Simulation summary

Task: estimate the PBE result for cubic Ag2O (space group Pn-3m).
Answer: volume 18.6 Å³ per atom
Measurements on it find a volume of 17.50 Å³/atom (diffraction).

Q: What does vdW-DF-cx give for PtNiSTe (space group R3m)?
A: The electronic DOS in a window of about ±0.2 eV centered on the Fermi energy is 0.688 states/eV per atom and the average vF is 4.580 10⁵ m/s.

Q: What does PBEsol give for VNbC2 (space group P-6m2) (in the unit cell of TaNbC2)?
A: The electronic DOS in a window of about ±0.2 eV centered on the Fermi energy is 0.311 states/eV per atom.

Q: What does LDA give for a sheet of Tl2ClI (+6% biaxial strain in its plane)?
A: The strain energy Es is 35.32 meV atom⁻¹ and the mean in-plane stress (σxx + σyy)/2 (negative in compression) is 1.572 N/m.